Simulation summary

LDA run on rhombohedral SnMn4Se8 (space group R-3m), spin polarization neglected (remark: doubtful: it includes the strain energy of another functional's geometry) finished: energy relative to the ferromagnetic start = 417.4 meV per Mn atom
r²SCAN run on tetragonal VSi2 (space group I4/mmm), cell parameters taken from VGe2 finished: elastic constant C13 = 25.47 GPa, elastic constant C33 = 222.5 GPa, elastic constant C44 = 144.9 GPa, Poisson's ratio (Hill average) = 0.096, longitudinal speed of sound in a polycrystal = 7.320 km/s, transverse speed of sound in a polycrystal = 4.894 km/s; vs measured: unstrained VSi2 (P6222): Poisson's ratio = 0.158 (single crystal, Hill average of measured single-crystal elastic constants), longitudinal speed of sound = 8.757 km/s (ultrasonic), transverse speed of sound = 5.535 km/s (ultrasonic)